Calculated properties

NaCl-type LiBr, at p = 5 GPa by PET-OMAD-S (machine-learned potential) (remark: without LO-TO splitting) => ω_max(Γ) 247 cm⁻¹ [experiment: LiBr (Fm-3m): highest zone-centre phonon 171 cm⁻¹ (film, 295 K, far-infrared transmission minimum)]
NaCl-type BaS by PBEsol (remark: without LO-TO splitting) => ω_max(Γ) 145 cm⁻¹ [experiment: highest zone-centre phonon 150 cm⁻¹ (infrared reflection TO mode)]
Ca₂N (R3̄m, rhombohedral), (0001)-plane biaxial strain: -0.75% by PET-OMAD-S (machine-learned potential) (remark: without LO-TO splitting) => ω_max(Γ) 413 cm⁻¹
Zr₃CN₂ (I4/mmm, tetragonal) by r2SCAN (remark: without LO-TO splitting) => ω_max(Γ) 547 cm⁻¹
SnSi₅ (I4̄m2, tetragonal) by LDA (remark: without LO-TO splitting) => ω_max(Γ) 487 cm⁻¹
half-Heusler TiNiGe (F-43m) by PBEsol (remark: without LO-TO splitting) => ω_max(Γ) 289 cm⁻¹
TiSi₂C₃ (I4̄m2, tetragonal) by PET-OMAD-S (machine-learned potential) (remark: without LO-TO splitting) => ω_max(Γ) 816 cm⁻¹
TiTaMo2 (Fm-3m) by EAM (force field) (remark: without LO-TO splitting) => ω_max(Γ) 243 cm⁻¹
TiWCo₆ (P6̄m2, hexagonal) by EAM (force field) (remark: without LO-TO splitting) => ω_max(Γ) 320 cm⁻¹
YP₆ (Pm3̄m, cubic) by PBEsol (remark: without LO-TO splitting) => ω_max(Γ) 495 cm⁻¹
hexagonal delafossite CuScO₂ by PBEsol (remark: without LO-TO splitting) => ω_max(Γ) 740 cm⁻¹
ZrMoN2 (P-6m2) by PBEsol (remark: without LO-TO splitting) => ω_max(Γ) 542 cm⁻¹